Computed values

1. Y₃Zn₂Ga₉ [Immm, orthorhombic]: r²SCAN K_0 82 GPa
2. beta-bismuth monoiodide: r²SCAN+rVV10 K_0 16 GPa
3. L21 Fe₂VGa: r²SCAN K_0 159 GPa
4. SrMnF₅ [C2/c, monoclinic]: r²SCAN+U K_0 66 GPa
5. (BrOF2)(PF6) [Pna21]: r²SCAN+rVV10 K_0 16 GPa
6. copper zinc silicon sulfide (Cu₂ZnSiS₄) [Pc, monoclinic]: r²SCAN K_0 86 GPa
7. 1T-ZrSe2 [P-3m1]: r²SCAN+rVV10 K_0 34 GPa
8. kagome-staircase manganese orthovanadate: r²SCAN+U K_0 113 GPa [lab value: bulk modulus 116 GPa (high-pressure XRD to 12 GPa)]
9. LaRhTe [F-43m, cubic]: r²SCAN K_0 92 GPa
10. ZrMnFe [Amm2, orthorhombic]: r²SCAN K_0 107 GPa
11. LaAg2Bi2 [Cmcm]: r²SCAN+rVV10 K_0 65 GPa
12. Mn24Co5 [C2]: r²SCAN K_0 83 GPa
13. Y5ScN6 [C2/m]: r²SCAN+rVV10 K_0 178 GPa
14. Li₂SrSnSe₄ [I-42m, tetragonal]: r²SCAN K_0 35 GPa
15. Pm₅Cu₆ [Cmmm, orthorhombic]: r²SCAN K_0 61 GPa
16. Zr₃V₄Fe₂ [P-1, triclinic]: GGA-PBEsol K_0 171 GPa